Simulation summary

compound	symmetry	system	method	remark	result	expt.
L12 TiPt3	-	(111) slab, d_slab = 6.8 Å	PBEsol	-	E_vac − EF 5.3 eV	work function 5.02 eV (single crystal, (111) face, ultraviolet photoelectron spectroscopy)
ZrV2N3	P-3m1	(10-10) surface, 10.5 Å film	vdW-DF2	doubtful: it includes the strain energy of another functional's geometry	surface energy σ 1.6 J m⁻²	-
R-Nb2O5	C2/m	Ru(Nb), 12.5% Ru doping	r2SCAN	-	calculated largest gap near EF 0.932 eV; calculated HOMO-LUMO energy gap ΔEHL 0.932 eV	undoped Nb2O5 (phase not stated): band gap 3.4 eV (approximate)
Ni2RhTe4	C2/m	-	MACE-MPA-0 (machine-learned potential)	-	enthalpy of formation -0.3 eV per atom	-
CoNiSi2	P21	-	PBE	-	electronic DOS in a window of about ±0.2 eV centered on the Fermi energy 0.418 states/eV per atom	-
NbW2	I4/mmm	(001) slab, d_slab = 19.4 Å	PBE	-	E_vac − EF 4.1 eV	-
SnSi3H	-	sheet, outermost H replaced by F	LDA	-	ionization potential (IP) 7.1 eV	-
Bi2O2Se	I4/mmm	(101) slab, d_slab = 3.7 Å	HSE06@PBE	-	calculated VBM–CBM gap 2.4 eV	-
LaSc2BiO6	R3	neutral V(O) (3-fold site), vs. pure elements, 30 atoms/cell	revPBE	doubtful: it includes the strain energy of another functional's geometry	energy of formation 4.6 eV	-
4H-ZnSe	P63mc	(10-10) surface, 3.5 Å film	r2SCAN	-	mean nearest-neighbor separation 2.367 Å; distance between the top and bottom atomic planes of the slab 2.204 Å; min. internuclear distance 2.366 Å	-
ordered In0.5Ga0.5Te	R-3m	(11-20) slab, d_slab = 8.5 Å	PBEsol	-	surface energy σ 0.3 J m⁻²	-
AgAuIn2O4	P-6m2	(11-20) surface, 4.9 Å film	r2SCAN	-	calculated VBM–CBM gap 0.3 eV	-
ordered Zn0.25Cd0.75S	P-43m	-	LDA	-	calculated largest gap near EF 0.992 eV; calculated HOMO-LUMO energy gap ΔEHL 0.992 eV	-
SiGe	Pmma	(001) surface, 11.0 Å film, hydrogen-capped	MS2	-	E_vac − E_CBM 3.6 eV	-
PtPdNi2Si2	P3m1	-	LDA	-	bulk modulus B0 173 GPa	-
orthorhombic tridymite (SiO2)	C2221	(110) slab, d_slab = 13.2 Å	PBE	-	E_vac − E_CBM 4.9 eV	SiO2 (amorphous): electron affinity 0.9 eV (300 K, approximate)
MoCrO5S	Pm	sheet, 1-layer	PBE+D3(BJ)	doubtful	ionization potential (IP) 7.9 eV	-
SnGeSi	P-3m1	B(Si), on 1 of 8 sublattice sites	r2SCAN	-	electronic DOS in a window of about ±0.4 eV centered on the Fermi energy 0.112 states/eV per atom	-
CoNi2Si6	Immm	-	LDA	-	enthalpy of formation -0.6 eV per atom	-
In5BN4P2	P3m1	Si(In) (site 1 of 5), on 1 of 15 sublattice sites	PET-OMat-S+D3(BJ) (machine-learned potential)	-	substitution energy E_sub -1.1 eV	-
ordered K0.5Li0.5AuS	Amm2	(010) slab, d_slab = 8.8 Å	PBE	doubtful: the cells may differ in a second way, such as a distortion that only some of them made, so their differences needn't come from the stated change	ionization potential (IP) 4.5 eV	-
RuZnB4	Pmm2	(110) slab, d_slab = 4.9 Å	PBE	-	electronic DOS in a window of about ±0.2 eV centered on the Fermi energy 0.275 states/eV per atom	-
MgZn4S2O3	Cm	-	PBEsol	-	me* 0.17 m_0	-
marcasite FeTe2	-	(010) slab, d_slab = 12.5 Å	PBE	doubtful	electronic DOS in a window of about ±0.2 eV centered on the Fermi energy 0.760 states/eV per atom	-
HfSiC2	P3m1	-	PBE	-	enthalpy of formation -0.1 eV per atom	-
TiMoTe4	C2/m	sheet, 1-layer	rev-vdW-DF2	-	enthalpy of formation -0.3 eV per atom	-
Ga3Al2InN6	P31m	-	r2SCAN	-	theoretical Vickers hardness (Hv, empirical model) 16.27 GPa; polycrystalline longitudinal sound velocity 7.800 km s⁻¹; speed of sound (shear waves, polycrystal) 4.427 km s⁻¹; Debye temperature (elastic) 646.8 K	-
AgCu3O2	R-3m	(0001) slab, d_slab = 9.2 Å	PBEsol+U+D3	-	surface energy σ 1.0 J m⁻²	-
Sn3Ge2Si	P3m1	-	PBE	-	bulk modulus B0 47 GPa	-
Cs4PBr	R-3m	-	PBEsol	doubtful	electronic DOS in a window of about ±0.2 eV centered on the Fermi energy 0.157 states/eV per atom	-
ScLaPd2Sb4	P4mm	-	PBE	-	volume 24 Å³/atom	-
InGa3Se3S	P3m1	neutral In interstitial, 32-atom cell	PBE+D3(BJ)	-	largest atomic shift in the host crystal 0.353 Å	-